Q: What does DFT (r2SCAN) give for the strontium manganese arsenide SrMnAs (space group P4/nmm) (at 4.5 GPa) (remark: doubtful: the cell isn't fully relaxed)?
A: The volume per atom is 21.7 Å³/atom.

Q: What does hybrid DFT (HSE06) give for GaAl4P4Bi (space group R3m) (remark: doubtful: it includes the strain energy of another functional's geometry)?
A: The heat of formation is -0.46 eV/atom.

Task: estimate the OFR2 result for intermetallic La3Pd4Hg4 (space group Immm).
Answer: electronic DOS in a window of about ±0.4 eV centered on the Fermi energy 0.543 states/eV per atom

Experimentally, unstrained Ni (Fm-3m) has a volume of 10.94 Å³/atom (293 K, diffraction).
Task: estimate the OFR2 result for Ni (space group Fm-3m) (+0.5% biaxial strain in the (110) plane).
Answer: volume per atom 10.5 Å³/atom

Q: What does HSE06+D3(BJ) give for C5H4Br2OS2 (space group C2/c) (at 4 GPa)?
A: The calculated minimum vertical band gap is 3.152 eV and the hole effective mass (harmonic mean over directions) is 0.743 m_e.

Q: What does MACE-MPA-0 (machine-learned potential) give for PdAg (space group P21/m)?
A: The incompressibility is 106 GPa.

Q: What does DFT (r2SCAN) give for the zirconium titanium nitride ZrTi2N3 (space group I4/mmm) (-2.25% uniaxial strain along [110])?
A: The electronic DOS in a window of about ±0.2 eV centered on the Fermi energy is 0.373 states/eV per atom and the σ_uniaxial (tensile > 0) is -12.96 GPa.

Task: estimate the B1WC result for the lead tin telluride PbSnTe2 (space group P2/m) (remark: doubtful: it includes the strain energy of another functional's geometry).
Answer: ΔE relative to the C2/m configuration 3.847 meV atom⁻¹

Q: What does r2SCANh give for the potassium gallium bromide KGaBr6 (space group P1) (-3% uniaxial strain along [001])?
A: The calculated minimum vertical band gap is 3.224 eV.

Task: estimate the DFT-PBEsol result for the lead hafnium niobium selenide Pb2HfNbSe6 (space group P4/mmm).
Answer: reflectivity at 589 nm 47.87 %, n(589 nm) 2.942, 589 nm extinction coefficient 2.653, n(193 nm) 1.384 and 193 nm extinction coefficient 1.623

Task: estimate the PBEsol+DMFT result for the cobalt tungsten arsenide CoWAs2 (space group P63/mmc).
Answer: largest lasting magnetic moment of any d shell in the paramagnetic regime 0.115 μ_B, largest equal-time local magnetic moment of any d shell 1.336 μ_B and quasiparticle mass enhancement 1/Z 1.191

Q: What does rSCAN give for intermetallic Zr2Rh (space group I4/mmm) (remark: doubtful: it includes the strain energy of another functional's geometry)?
A: The heat of formation is -0.60 eV/atom.